At the r2SCAN meta-GGA level, L12 FeNi3 shows an average volume per atom of 10.8 Å³/atom. When it is measured, the volume is 11.14 Å³/atom (diffraction).
According to PBE+D3, double perovskite Ba2MgO6W (space group Fm-3m, #225) has a lattice constant a of 8.113 Å. In the lab, it shows a = 8.101 Å (single crystal, 100 K, single-crystal X-ray diffraction).
According to r2SCAN+D4, BaCu2GeS4 (space group P3121, #152) has a calculated smallest valence-to-conduction band separation at the same k-point of 1.51 eV. Experimentally, it has a band gap of 2.47 eV (powder).
According to HSEsol, O5Sb2 (space group C2/c, #15) has a calculated smallest valence-to-conduction band separation at the same k-point of 2.61 eV.